pyrite-type NiS2 (space group Pa-3) by r²SCAN => volume 15.4 Å³ per atom [measured: volume 15.24 Å³/atom (135 K, diffraction)]
TlSbCl6 (space group R-3) by r²SCAN+rVV10 => volume 26.6 Å³ per atom
CaZn2O3 (space group R3m) by HSE => volume 12.8 Å³ per atom
H3SI (space group P63mc) by r²SCAN+D4 => volume 20.1 Å³ per atom
LiScHf2N4 (space group I-4m2) by r²SCAN => volume 11.2 Å³ per atom
Tl4ZrS4 (space group P21/c) by r²SCAN+rVV10 => volume 28.8 Å³ per atom [measured: Tl4ZrS4 (P-1): volume 26.31 Å³/atom (296 K, diffraction)]
PbHg2SeS2 (space group C2) by HSE06+D3 => volume 24.8 Å³ per atom
MgCdGeSe4 (space group Pnma) by r²SCAN => volume 25.0 Å³ per atom
BaNb4O6 (space group P4/mmm) by r²SCAN+rVV10 => volume 13.0 Å³ per atom
K2TiSi4O11 (space group I4) by r²SCAN => volume 13.8 Å³ per atom
La3Te4Br (space group Pnma) by r²SCAN => volume 34.8 Å³ per atom
Li2Rh3Bi3 (space group P63/mcm) by GGA-PBE => volume 19.5 Å³ per atom
Cs9Au2 (space group R-3) by r²SCAN => volume 96.4 Å³ per atom
KAlAs2 (space group Fmmm) by r²SCAN+rVV10 => volume 27.1 Å³ per atom
ZrNbTc (space group I4mm) by r²SCAN => volume 17.9 Å³ per atom
NaLi2CaF5 (space group P4/mmm) by r²SCAN => volume 11.5 Å³ per atom
RbAu3 (space group P6/mmm) by r²SCAN => volume 30.1 Å³ per atom
Cs2AgScCl6 (space group Fm-3m) by r²SCAN+rVV10 => volume 27.9 Å³ per atom
Na2WS4 (space group I-42m) by r²SCAN => volume 27.0 Å³ per atom
Rb2LiYCl6 (space group Fm-3m) by r²SCAN+rVV10 => volume 26.9 Å³ per atom
ScGa3Al2 (space group P-3m1) by r²SCAN => volume 16.7 Å³ per atom
LaOS (space group Cmce) by r²SCAN => volume 19.6 Å³ per atom [measured: volume 19.43 Å³/atom (diffraction)]
HfTaSb (space group I4/mmm) by r²SCAN => volume 20.8 Å³ per atom
LiCl (space group P63/mmc) by r²SCAN => volume 16.7 Å³ per atom [measured: LiCl (Fm-3m): volume 17.00 Å³/atom (diffraction)]